- TiNbO4 [Cmmm], +1.12% shear strain between [010] and [001]: r2SCAN calculated energy band gap 0.0 eV
- Bi2Sb2Se3Te3 [Cm], -3% uniaxial strain along [010]: PET-OMat-S+D3(BJ) (machine-learned potential) atomic volume 30 A^3/atom
- Sc4InN5 [C2/m], under biaxial strain of +1.6% in the (001) plane: PBE calculated energy band gap 0.7 eV
- FeCoB2 [P21/m], uniaxial ε_[001] = +4.5%, ε_⊥ = 0: PBEsol (remark: doubtful) strain energy per atom 17.23 meV/atom
- ScAlN2 [C2/m]: PBEsol formation energy from the elements -1.6 eV per atom
- NbO2 [C2/m], -3% uniaxial deformation along [001]: PET-OMAD-S (machine-learned potential) (remark: doubtful: it relaxed to a cell whose proportions differ from the given one's by over 8%) atomic volume 13 A^3/atom; vs expt.: unstrained NbO2 (I41/a): volume 11.69 Å³/atom (diffraction)
- Sr3CaSe4 [Cmmm], under biaxial strain of -0.8% in the (001) plane: PET-OMAD-S+D3(BJ) (machine-learned potential) lowest zone-center optical phonon frequency (negative if imaginary) 64.30 cm⁻¹
- PbGePBr [Pmn21]: r2SCAN+rVV10 calculated minimum vertical band gap 1.266 eV
- NbTaC2 [R-3m], lattice parameters set to NbVC2 values: PW91 DOS within ~0.2 eV of E_F 0.307 states/eV per atom, average v_F 7.883 10⁵ m/s
- shcherbinaite (V2O5): LDA (remark: doubtful: it relaxed to a cell whose proportions differ from the given one's by over 8%) atomic volume 12 A^3/atom; vs expt.: volume 12.65 Å³/atom (diffraction)
- Li2NbBiO6 [R3], +2% uniaxial strain along [0001], other dimensions held: LDA harmonic average of the effective mass of holes over crystal directions 1.892 m_e, strain energy per atom 1.196 meV/atom, uniaxial stress (tension positive) 2.198 GPa
- wurtzite MgTe [P63mc], -1% biaxial strain in the (0001) plane: PBE (remark: without LO-TO splitting) highest Γ-point phonon frequency 259 cm⁻¹
- PbHgF3 [R3c]: PBEsol DOS within ~0.2 eV of E_F 0.553 states/eV per atom
- Sn4SSe2Te [Pm], lattice parameters set to Ge4SSe2Te values: LDA (remark: doubtful) DOS within ~0.2 eV of E_F 0.081 states/eV per atom
- CoNi2Si6 [P-3m1], under biaxial strain of +0.5% in the (0001) plane: PBE atomic volume 13 A^3/atom
- SnGe [P3m1]: PBEsol DOS within ~0.2 eV of E_F 0.127 states/eV per atom
- wurtzite MgS: PBE0@PBE calculated minimum vertical band gap 5.191 eV
- ScAl2GaO6 [R3], shear strain of +3.38% between the [1-100] and [0001] directions: PBEsol electron effective mass 0.44 m_e
- LaFePtGe2 [I-4m2], under biaxial strain of -1.5% in the (001) plane: PBE relative change in the (001) interplanar spacing 1.740 %
- CrOBr, sheet, on the lattice of CrOCl: r2SCAN ionisation energy 6.0 eV
- PdAu3Sn [P3m1]: PET-OMat-S (machine-learned potential) atomic volume 20 A^3/atom
- WSeTe [Pm]: PBE+D3(BJ) formation energy from the elements -0.2 eV per atom
- TiSi2O6 [C2], -3.6% uniaxial deformation along [010]: MACE-MPA-0 (machine-learned potential) strain energy per atom 4.275 meV/atom, uniaxial stress (tension positive) -2.543 GPa
- InAl2P2As [P3m1], +1.12% shear strain between [1-100] and [11-20]: PBE calculated energy band gap 0.8 eV
- TiCrC2 [R-3m], under biaxial strain of +1.6% in the (11-20) plane: SevenNet-l3i5 (machine-learned potential) atomic volume 9 A^3/atom
- S [P3221], under biaxial strain of +1.5% in the (0001) plane: GW (G0W0@PBE) calculated energy band gap 3.4 eV; vs expt.: unstrained S (native sulfur, Fddd): band gap 2.6 eV (approximate)
- CsRbPdIBr5 [Imm2]: SevenNet-0 (machine-learned potential) formation energy from the elements -1.1 eV per atom
- ZnHgI4 [P-4m2], +2.4% biaxial strain in the (001) plane: PBE+D3(BJ) lowest zone-center optical phonon frequency (negative if imaginary) 15.96 cm⁻¹
- Ti4PdNi3Si4 [Pm]: r2SCAN+rVV10 DOS within ~0.4 eV of E_F 0.460 states/eV per atom
- beta-GaS [P63/mmc]: GW (G0W0@PBE) calculated minimum vertical band gap 2.673 eV; vs expt.: smallest direct gap 3.05 eV (hexagonal)
- Pt2S3Se [P3m1], lattice parameters set to Sn2S3Se values: r2SCAN+rVV10 electron effective mass 0.57 m_e
- Ni9Ga3C [P4/mmm]: PBE formation energy from the elements -0.2 eV per atom